Hf1 S3 Se1 Sn1, freestanding sheet, uniaxial strain of +2% parallel to the shortest primitive vector
functional: HSE
ionization potential: 6.88 eV

Nb3 O8 Ti1 (No. 65)
functional: optB88-vdW
density of states within about 0.4 eV of the Fermi level: 0.438 states/eV per atom

C5 W1 Zr4 (No. 166)
functional: r²SCAN
volume: 12.4 Å³ per atom

WMo2S6 (Cm), -1.5% uniaxial strain along [010]
functional: PBE+D3(BJ)
energy relative to the unstrained cell: 2.940 meV/atom
uniaxial stress, positive in tension: -3.561 GPa

C1 Mo1 N1 Ti1 (No. 156), using the ZrMoCN cell parameters
functional: r²SCAN
mean distance to the nearest neighbour: 2.156 Å
mean distance from the Ti site to its 6 nearest neighbours: 2.238 Å

orthorhombic platinum silicide (No. 62)
functional: LDA (VWN)
calculated band gap: 0.00 eV
measured: band gap 0 eV (B31, a metal, no gap)

GaAlN2 (R-3m)
functional: GGA-PBEsol
calculated band gap: 2.30 eV

ordered NiPdSi1.5Ge0.5 (No. 6)
functional: LDA
remark: doubtful: it includes the strain energy of another functional's geometry
energy of formation: -0.48 eV per atom

N3 Nb2 Zr1 (No. 139), using the TiNb2N3 cell parameters
functional: GGA-PBEsol
calculated band gap: 0.00 eV

Ba2 O6 Pb1 Zr1 (No. 225)
functional: GGA-PBE
shear modulus (Hill average): 74.00 GPa
Young's modulus (Hill average): 185.7 GPa
elastic constant C11: 233.3 GPa
elastic constant C12: 72.94 GPa
elastic constant C44: 70.14 GPa

Ag1 In1 (No. 187), uniaxial strain ε = +2.25% along [11-20]
functional: r²SCAN
volume: 20.7 Å³ per atom

zinc sulfide (No. 186), initial space group P63mc, form 1
functional: MACE-MPA-0 (machine-learned potential)
volume: 20.2 Å³ per atom
measured: volume 19.78 Å³/atom (16-layer polytype, diffraction)

Ta2TiVC4 (P2/m), +1% biaxial strain in the (010) plane
functional: PET-OMAD-S (machine-learned potential)
volume: 10.3 Å³ per atom

HfW2N3 (P2/m), at 2.5 GPa
functional: GGA-PBEsol
calculated band gap: 0.00 eV

Co1 Ni1 Pd1 (No. 156)
functional: GGA-PBE
energy of formation: 0.07 eV per atom

Bi1 Sb1 Te3, freestanding sheet
functional: GLLB-SC
hole mass (harmonic mean over directions): 0.539 m_e

NaLi3H8N4 (C2), at 1.5 GPa
functional: r²SCAN
mean electron mass: 0.53 electron masses

Ge1 Si3 Sn2 (No. 8)
functional: GGA-PBEsol
lattice constant a: 21.32 Å
lattice constant b: 4.127 Å
lattice constant c: 7.166 Å
density: 4.403 g/cm³
mean distance to the nearest neighbour: 2.457 Å
β of the conventional cell: 109.4 °

B2 P1 Sb1 (No. 160)
functional: r²SCAN
hole mass (harmonic mean over directions): 0.240 m_e

Al12 Mo1 Ta1 Ti2 (No. 123), sheared by +1.5% between the [110] and [001] axes
functional: GGA-PBEsol
density of states within about 0.4 eV of the Fermi level: 0.349 states/eV per atom
energy relative to the unstrained cell: 1.139 meV/atom
shear stress: 1.592 GPa

Cd2 Hg1 S3 (No. 156), (0001) in-plane biaxial strain of +1%
functional: GGA-PBE
volume: 26.7 Å³ per atom

zirconium monosilicide (No. 194)
functional: LDA
calculated band gap: 0.00 eV
measured: ZrSi (B27, Pnma): band gap 0 eV (metallic, no gap)

ordered Hg0.5Zn0.5Se0.5Te0.5 (No. 156)
functional: Stillinger-Weber (force field)
shear modulus (Hill average): 20.72 GPa
Young's modulus (Hill average): 55.03 GPa
elastic constant C11: 78.52 GPa
elastic constant C12: 39.65 GPa
elastic constant C13: 38.25 GPa
elastic constant C33: 91.97 GPa

hexagonal close-packed zinc, 4 GPa
functional: vdW-DF-cx
volume: 13.3 Å³ per atom
measured: Zn (P63/mmc) at ambient pressure: volume 15.21 Å³/atom (diffraction)